Simulation summary

Q: What does GFN1-xTB (tight binding) give for SnSi5C6 (P3m1, trigonal)?
A: The volume per atom is 12 Å³ per atom.

Task: estimate the r2SCAN+rVV10 result for hexagonal delafossite YCuO2.
Answer: volume per atom 15 Å³ per atom

Q: What does optB86b-vdW give for TiNiCuAl (F-43m, cubic) ((001) in-plane biaxial strain of -0.5%)?
A: The volume per atom is 13 Å³ per atom.

Q: What does r2SCAN give for GeSi2 (P-3m1) (+1.5% biaxial strain in the (0001) plane)?
A: The volume per atom is 21 Å³ per atom.

Task: estimate the PET-OMAD-S (machine-learned potential) result for SrAl2SiSn (P3m1).
Answer: volume per atom 25 Å³ per atom

Task: estimate the r2SCAN result for NaCaLuH6 (P-6, hexagonal).
Answer: volume per atom 11 Å³ per atom

Task: estimate the r2SCAN result for TiW2Co (Imm2).
Answer: volume per atom 15 Å³ per atom

Q: What does SCAN+rVV10 give for Hf2NbSn (P4/mmm, tetragonal)?
A: The volume per atom is 20 Å³ per atom.

Task: estimate the LDA result for Sn2BiSbTe5 (R3m, rhombohedral).
Answer: volume per atom 32 Å³ per atom

Task: estimate the HSE06 result for CsAuZnTeSe (C2/m, monoclinic).
Answer: volume per atom 33 Å³ per atom

Q: What does PBEsol give for Cs5CuSbAs (R3m, rhombohedral)?
A: The volume per atom is 40 Å³ per atom.

Task: estimate the HSE06 result for MgZn2Cd3Se3Te3 (Cm, monoclinic).
Answer: volume per atom 30 Å³ per atom

Task: estimate the rSCAN result for K3H2F (P-3m1).
Answer: volume per atom 21 Å³ per atom

Task: estimate the PBEsol result for MgTaPt2 (Pmm2).
Answer: volume per atom 16 Å³ per atom

Task: estimate the TPSS result for kotulskite (PdTe) ((0001) in-plane biaxial strain of -0.5%).
Answer: volume per atom 22 Å³ per atom
As measured, unstrained PdTe (P63/mmc) has a volume of 21.17 Å³/atom (diffraction).

Task: estimate the PET-OMAD-S (machine-learned potential) result for ScAlN2 (R-3m, rhombohedral) (at 2.5 GPa).
Answer: volume per atom 10 Å³ per atom